Simulation summary

Q: What does r²SCAN give for Mg₂SrSb₂ (P3̄m1)?
A: The E_f is -0.94 eV atom⁻¹.

Q: What does r2SCAN+rVV10 give for a (211)-oriented surface of SrRbCl₃ (Pm3̄m) (remark: perhaps lowered by a distortion)?
A: The γ_surf is 0.32 J/m^2.

Task: estimate the r²SCAN result for Ga₆Fe₆Y (Immm).
Answer: ρ_calc 7.57 g cm⁻³, energy above the convex hull of competing phases -4 meV/atom, cohesive energy 4.06 eV atom⁻¹ and DOS at E_F 0.42 per eV per atom

Task: estimate the HSE06 result for CrAgO₄ (P1̄) (remark: the magnetic order is undecided).
Answer: net spin moment 0.00 μB/atom

Experiment gives SnSe (Fm-3m) a volume of 27.27 Å³/atom (diffraction).
Task: estimate the r2SCAN+rVV10 result for beta-SnSe (Cmcm).
Answer: V/N 26.4 Å^3/atom

Q: What does r2SCAN, harmonic give for antiperovskite Mg₃AsN (Pm3̄m)?
A: The softest optical mode frequency at the Γ point (r2SCAN, negative for an unstable mode) is 141 cm-1, the highest Γ-point phonon frequency without LO-TO splitting (r2SCAN) is 560 cm-1, the minimum r2SCAN phonon frequency at cell-doubling zone-boundary points (negative if imaginary) is -49 cm-1, the largest-magnitude imaginary frequency in the r2SCAN phonon spectrum (shown as negative, 0 if none) is -49 cm-1 and the max. phonon freq. (r2SCAN) is 630 cm-1.

Q: What does r2SCAN+rVV10 give for SnMgDy (I4/mmm)?
A: The E_f is -0.69 eV atom⁻¹.

Q: What does r2SCAN+rVV10 give for beta-BiCsS₂ (P2₁/c)?
A: The net spin moment is 0.00 μB/atom.

Task: estimate the r2SCAN+U result for V₂CrCsO₇ (P2/c) (remark: the magnetic order is undecided).
Answer: net spin moment 0.27 μB/atom

Task: estimate the r²SCAN result for Fe3Co3Ga2 (Pmmm).
Answer: V/N 11.7 Å^3/atom

Task: estimate the r²SCAN result for the (210) surface of FeCo2B (Pnma).
Answer: work function 4.36 eV

Q: What does the RPA on the spins' coupling (on r2SCAN+U's orbitals) give for CrCl₂F (C2/m) (remark: too small to rank the orders)?
A: The RPA energy difference ΔE = E(AFM) − E(FM) is 0.0 meV per magnetic atom.

Task: estimate the PBEsol+DMFT at 600 K with U = 6 eV, J = 0.93 eV and a fixed double counting result for Ca3Ni7C2 (R-3m) (u: 6.0, j: 0.93, double counting: fixed, bands: pbesol, kelvin: 600).
Answer: relative DMFT spectral weight of the magnetic ions at the poorer gap edge (taken as 0 for no gap or a gap set by a wide band) 0.00 %

Task: estimate the r²SCAN result for YIr2Si2 (I4/mmm).
Answer: E_f -1.18 eV atom⁻¹

Q: What does r²SCAN give for a (113)-oriented surface of Zn₅Hf₃ (Cmcm)?
A: The work function is 3.98 eV.

Q: What does r2SCAN+rVV10 give for Ag₄NaF₅ (I4/m)?
A: The E_f is -1.52 eV atom⁻¹.

Task: estimate the r2SCAN+rVV10 result for Si₃Te₂S (P3̄m1).
Answer: bulk modulus B 60 GPa

Q: What does HSE06 give for wurtzite-derived Mg₂PN₃?
A: The calculated minimum direct energy gap is 5.79 eV.

Q: What does r²SCAN give for Pt₅Mn₃ (Cmmm)?
A: The bulk modulus B is 200 GPa.

Task: estimate the r2SCAN+rVV10 result for HgRbAs (P6₃/mmc).
Answer: E_f -0.45 eV atom⁻¹

Task: estimate the r²SCAN result for a (113̄)-oriented surface of NbLa₂LiO₆ (P2₁/c).
Answer: γ_surf 1.02 J/m^2

Q: What does G0W0 from r2SCAN, before the exciton give for MoY₂O₆ (I4̄2m)?
A: The one-shot GW bandgap before subtracting the exciton binding energy is 5.86 eV.

Task: estimate the r2SCAN+rVV10 result for Cu₃SiTe₄ (I4̄2m).
Answer: V/N 25.2 Å^3/atom

Q: What does r²SCAN give for the (100) surface of Ni7Pd3 (C2/m)?
A: The work function is 4.39 eV.

Q: What does r²SCAN give for LiBeAsO4 (R3)?
A: The V/N is 10.6 Å^3/atom.

Q: What does r²SCAN give for a (011)-oriented surface of SnAuNi (Pnma) (NSP calculation)?
A: The γ_surf is 1.09 J/m^2.

Q: What does r2SCAN+rVV10 give for NaSi3BO8 (P-1)?
A: The calculated band-gap energy is 6.00 eV.

Task: estimate the r²SCAN result for Ni₄Co (I4/mmm).
Answer: shear elastic modulus 107 GPa and elastic modulus 278 GPa

Q: What does r²SCAN give for Ga₄Cr (Pnnm)?
A: The bulk modulus B is 61 GPa.

Task: estimate the r²SCAN result for calcium scandium oxide (Pnma).
Answer: net spin moment 0.00 μB/atom

Q: What does r²SCAN give for TiHf₂N₃ (I4/mmm)?
A: The ρ_calc is 11.22 g cm⁻³, the energy above the convex hull of competing phases is 26 meV/atom and the DOS at E_F is 0.34 per eV per atom.

Q: What does spin-polarised G0W0 from HSE06 (with r2SCAN+U's spin-orbit coupling added) give for cryolite-type CuNa₃F₆?
A: The splitting between majority- and minority-spin CBMs (HSE06-based G0W0, SOC included) is 3.59 eV, the E_g (HSE06+G0W0+SOC) is 6.29 eV and the energy of the lowest unoccupied d state above the CBM (G0W0 on HSE06, with SOC) is 0.00 eV.